Computed values

Q: What does PET-OMat-S (machine-learned potential) give for Hf2SiO [P63/mmc, #194] ((0001)-plane biaxial strain: +0.5%) (remark: without LO-TO splitting)?
A: The highest phonon wavenumber at q = 0 (without LO–TO splitting) is 397 cm⁻¹.

Q: What does PBEsol+DMFT give for FeB2 [P6/mmm, #191] (lattice fixed to that of MoB2)?
A: The max. long-lived d moment (PM state) is 1.608 μ_B, the maximum instantaneous local moment of a d shell is 2.267 μ_B and the mass enhancement m*/m is 3.103.

Task: estimate the r2SCAN meta-GGA result for CaNiZn [Imma, #74].
Answer: D_calc 5.314 g/cm^3, ⟨dNN⟩ 2.720 Å, lattice parameter a 5.334 Å, unit-cell parameter b 5.362 Å, unit-cell parameter c 7.173 Å and mean bond length between the Zn site and its 12 nearest neighbours 2.859 Å

Q: What does r2SCAN+D4 give for corundum-type In2S3 ((10-10)-plane biaxial strain: +0.5%)?
A: The E_strain is 0.377 meV/atom and the average in-plane normal stress (+ tensile, − compressive) is 0.599 GPa.

Q: What does DSH+SOC give for Bi2OS2 [P4/nmm, #129] ((001)-plane biaxial strain: +3%)?
A: The theoretical electronic band gap is 0.72 eV.
In experiments on Bi2OS2 (P4/nmm), the optical gap is 0.99 eV (from a Tauc plot that assumes a direct transition, at an unstated temperature, by diffuse reflectance, on a powder).

Task: estimate the HSE06 hybrid DFT result for hexagonal delafossite ScCuO2 (strained +2.25% in shear between [0001] and [11-20]).
Answer: theoretical minimum direct band gap 3.773 eV
Experiment gives unstrained ScCuO2 (3-layer polytype, R-3m) an optical gap of 3.88 eV (powder, UV-vis absorption spectra).

Q: What does r2SCAN meta-GGA give for HgYOSe [C2, #5] (lattice fixed to that of HgBiOSe) (remark: doubtful; without LO-TO splitting)?
A: The highest phonon wavenumber at q = 0 (without LO–TO splitting) is 501 cm⁻¹.

Task: estimate the DFT (PBEsol) result for RbPtO6Cl [P312, #149] (uniaxially strained by +0.5% along [0001]).
Answer: static relative permittivity 9.2

Q: What does DFT (PBEsol) give for TiV6Ga [Amm2]?
A: The mean atomic volume is 13.5 Å³/atom.

Q: What does HSE06 hybrid DFT give for BeTe [P42/mnm, #136]?
A: The mean atomic volume is 23.5 Å³/atom.

Task: estimate the HSEsol result for YScCu [I4mm, #107] (remark: without LO-TO splitting).
Answer: highest phonon wavenumber at q = 0 (without LO–TO splitting) 208 cm⁻¹

Q: What does PET-OMAD-S (machine-learned potential) give for Ca2AuPd [P4/mmm, #123]?
A: The ΔEf is -0.68 eV/atom.